Calculated properties

Hf2CAs (space group P63/mmc) (on the lattice of Hf2CSb) was studied in HSE06, where its elastic constant C33 equals 126.2 GPa, its elastic constant C44 equals 76.51 GPa, its Poisson's ratio (Hill average) equals 0.293, its longitudinal speed of sound in a polycrystal equals 4.048 km/s, its transverse speed of sound in a polycrystal equals 2.191 km/s and its elastic Debye temperature equals 281.6 K.
Within PET-MAD-S 1.6 (machine-learned potential), Zn3BeS4 (space group P-43m) (remark: without LO-TO splitting) is found to have a highest zone-center phonon frequency of 510 cm-1.
Within r2SCAN, Pb2FeTaO6 (lead iron tantalate) (space group P4/mmm) ((110) biaxial strain, ε = -1.2%) (remark: not the ground state) is found to have a net magnetic moment of 0.48 μB/atom.
In the lab, unstrained Cu2MgO3 (Pmmn) shows a band gap of 1.0 eV. Within r2SCAN, güggenite (Cu2MgO3) (-1% axial strain in the [100] direction) is found to have a calculated band gap of 0.00 eV.
Cd2SrAs2 (space group P-3m1) (uniaxial ε_[0001] = +1.6%, ε⊥ = 0) was studied in r2SCAN (remark: without LO-TO splitting), where its highest zone-center phonon frequency equals 163 cm-1.
AlFeCo7Ta3 (space group P3m1) was studied in r2SCAN, where its density of states within about 0.4 eV of the Fermi level equals 1.019 states/eV per atom, its spin polarisation near the Fermi level equals -23.08 % and its largest spin moment on one atom equals 2.642 μB.
SrPd5Ga2 (space group Immm) (+1.2% biaxial strain in the (100) plane) was studied in HSE06, where its calculated band gap equals 0.00 eV.
In the lab, AgSbS2 (C2/c) shows a volume of 23.17 Å³/atom (diffraction). AgSbS2 (silver antimony sulfide) (space group P4mm) was studied in PBEsol, where its volume equals 21.1 Å³/atom.
Within rVV10, C7H6Bi2 (space group P2_1) is found to have a volume of 13.9 Å³/atom.
Within MACE-MPA-0 (machine-learned potential), PdCo2Si2 (space group P4/mbm) is found to have a lowest optical phonon at the zone centre (negative if imaginary) of 56.88 cm⁻¹.
Within r2SCAN, CdGeTeO6 (space group P312) is found to have a volume of 12.0 Å³/atom.
Within HSE06, NaSbSe2 (space group C2/c) is found to have a volume of 27.6 Å³/atom.
BiOsCa2O6 (space group R-3) ((0001) biaxial strain, ε = -3%) was studied in r2SCAN, where its onset of strong absorption (10 per μm) equals 1.775 eV, its reflectance at 589 nm equals 21.41 %, its refractive index at 589 nm equals 2.525, its extinction coefficient at 589 nm equals 0.652, its refractive index at 193 nm equals 1.940 and its extinction coefficient at 193 nm equals 1.253.
Au4Si (space group I4/m) was studied in r²SCAN+SOC, where its formation energy equals 0.15 eV/atom.
As measured, SiSe2 (Ibam) has a volume of 28.28 Å³/atom (diffraction). Within LDA, SiSe2 (silicon diselenide) (space group P-3m1) is found to have a volume of 20.8 Å³/atom.
SiF4 (silicon tetrafluoride) (space group C2/c) was studied in LC-ωPBE, where its calculated band gap equals 16.12 eV.
Within PET-OMat-S (machine-learned potential), MnScCsCl6 (space group P312) is found to have a shear modulus (Hill average) of 6.44 GPa, a Young's modulus (Hill average) of 16.96 GPa, an elastic constant C11 of 31.58 GPa, an elastic constant C12 of 13.68 GPa, an elastic constant C13 of 9.66 GPa and an elastic constant C33 of 17.36 GPa.
Pt2Cu4Al9 (space group P-3m1) was studied in LDA (VWN), where its density of states within about 0.4 eV of the Fermi level equals 0.247 states/eV per atom.
HfZnF6 (space group P-31c) was studied in HSE06, where its calculated band gap equals 8.66 eV.
C14H18Br2At2N2 (space group P-1) (under an applied pressure of 3 GPa) was studied in PBEsol, where its volume equals 10.3 Å³/atom.
GaAlSb2 (space group Cm) was studied in MACE-MPA-0 (machine-learned potential), where its volume equals 29.8 Å³/atom.
Within MACE-MPA-0 (machine-learned potential), ScPO4 (space group P6222) (remark: without LO-TO splitting) is found to have a highest zone-center phonon frequency of 1126 cm-1.
Al6NiRhCo4 (space group Imm2) (-0.5% axial strain in the [001] direction) was studied in HSE12s, where its net magnetic moment equals 0.44 μB/atom.
Within PBEsol, Sc3YSb3Te (space group Immm) (Immm configuration, 42% heteroatomic pairs) is found to have a density of states within about 0.4 eV of the Fermi level of 0.346 states/eV per atom and an energy relative to the Amm2 order of -0.063 meV/atom.